Q: What does PBEsol give for LuSiNO2 (Imma)?
A: The volume per atom is 9.3 A^3/atom.

Task: estimate the PBEsol result for orthorhombic ZrMoSi (Pnma, orthorhombic).
Answer: volume per atom 16.5 A^3/atom

Task: estimate the HSE06 result for tetragonal Zr₂CuAl (P4/mmm, tetragonal).
Answer: volume per atom 18.1 A^3/atom

Q: What does LDA give for trigonal Zr₆Ge₂N (P-31m, trigonal)?
A: The volume per atom is 19.4 A^3/atom.

Q: What does r2SCAN give for orthorhombic BaSiO₃?
A: The volume per atom is 16.1 A^3/atom.

Task: estimate the SevenNet-0 (machine-learned potential) result for MgZrNi2Sb2 (R3m).
Answer: volume per atom 19.2 A^3/atom

Task: estimate the PBEsol result for tetragonal Ta₄Nb₃W (P4/mmm, tetragonal).
Answer: volume per atom 17.3 A^3/atom

Task: estimate the r2SCAN result for monoclinic Na₅InF₈ (C2/m, monoclinic).
Answer: volume per atom 14.6 A^3/atom

Task: estimate the LAK result for tetragonal ZrPd₅Ag₂ (I4/mmm, tetragonal).
Answer: volume per atom 17.5 A^3/atom

Task: estimate the r²SCAN-L result for tetragonal Sr₂Zn₃Al₅ (P-4m2, tetragonal).
Answer: volume per atom 20.8 A^3/atom

Task: estimate the r²SCAN+rVV10 result for Sn3Se2Te (P-3m1) (started as P-3m1).
Answer: volume per atom 28.5 A^3/atom

Task: estimate the vdW-DF2 result for Tl2CrFCl3 (Immm).
Answer: volume per atom 26.3 A^3/atom

Q: What does PET-MAD-S 1.6 (machine-learned potential) give for trigonal MgHg₂STe₂ (P3m1, trigonal)?
A: The volume per atom is 31.2 A^3/atom.

Task: estimate the SevenNet-0 (machine-learned potential) result for CsCl-type TiCo.
Answer: volume per atom 13.2 A^3/atom

Task: estimate the PET-OMAD-S (machine-learned potential) result for GaAl4P4Bi (R3m).
Answer: volume per atom 22.2 A^3/atom

Q: What does PBEsol give for orthorhombic TiNbRu₃Al₃ (Pmm2, orthorhombic)?
A: The volume per atom is 14.6 A^3/atom.

Q: What does PBEsol give for Sc4CoRu3C8 (I-42m) (at 3 GPa)?
A: The volume per atom is 10.9 A^3/atom.

Q: What does r2SCAN give for tetragonal AgZn₂GaO₄ (I-42m, tetragonal) (under 4 GPa)?
A: The volume per atom is 12.3 A^3/atom.

Task: estimate the PBEsol result for tetragonal CrRuFe₂ (P4/mmm, tetragonal) (uniaxially strained by +1.6% along [110]) (remark: doubtful).
Answer: volume per atom 11.5 A^3/atom

Q: What does PBEsol give for rhombohedral Be₂NiPdO₆ (R3, rhombohedral) (remark: doubtful: it relaxed to a cell whose proportions differ from the given one's by over 8%)?
A: The volume per atom is 8.6 A^3/atom.

Task: estimate the r²SCAN+D3(BJ) result for monoclinic benzene (C₆H₆) (P2₁/c, monoclinic) (under 1 GPa).
Answer: volume per atom 8.4 A^3/atom
In experiments on C6H6 (P21/c) at ambient pressure, the volume is 8.31 Å³/atom (120 K, diffraction).

Task: estimate the r2SCAN result for orthorhombic AuHgGa₂ (Cmcm, orthorhombic).
Answer: volume per atom 19.7 A^3/atom

Task: estimate the PET-OMat-S (machine-learned potential) result for tetragonal TiNbAu₈Ag₂ (P4/mmm, tetragonal).
Answer: volume per atom 17.8 A^3/atom

Task: estimate the rVV10 result for 1T-NbSe2 (P-3m1) (-1.2% uniaxial strain along [11-20]).
Answer: volume per atom 22.5 A^3/atom
Experiment gives unstrained NbSe2 (P-6m2) a volume of 22.24 Å³/atom (diffraction).

Task: estimate the CHGNet 0.3.0 (machine-learned potential) result for CsInI3 (R-3) (+1.5% biaxial strain in the (0001) plane).
Answer: volume per atom 51.4 A^3/atom

Task: estimate the PBEsol result for monoclinic ordered PbS₀.₂₅Se₀.₇₅ (C2/m, monoclinic).
Answer: volume per atom 27.7 A^3/atom

Task: estimate the PBEsol result for tetragonal NbRu₅Al₄ (P4/mmm, tetragonal).
Answer: volume per atom 13.7 A^3/atom

Q: What does PET-OMat-S (machine-learned potential) give for hexagonal H₄FeNBr₃ (P6₃, hexagonal)?
A: The volume per atom is 17.2 A^3/atom.

Q: What does PBEsol give for CaTiCl5 (C2/c)?
A: The volume per atom is 26.0 A^3/atom.

Task: estimate the MACE-MPA-0 (machine-learned potential) result for monoclinic Sn₂HgZnS₄ (Cm, monoclinic).
Answer: volume per atom 25.2 A^3/atom

Q: What does MACE-MPA-0 (machine-learned potential) give for MnS (P42/mnm)?
A: The volume per atom is 23.8 A^3/atom.
Experimentally, MnS (F-43m) has a volume of 21.95 Å³/atom (diffraction).

Task: estimate the rVV10 result for HfTiTe4 (C2/m).
Answer: volume per atom 29.7 A^3/atom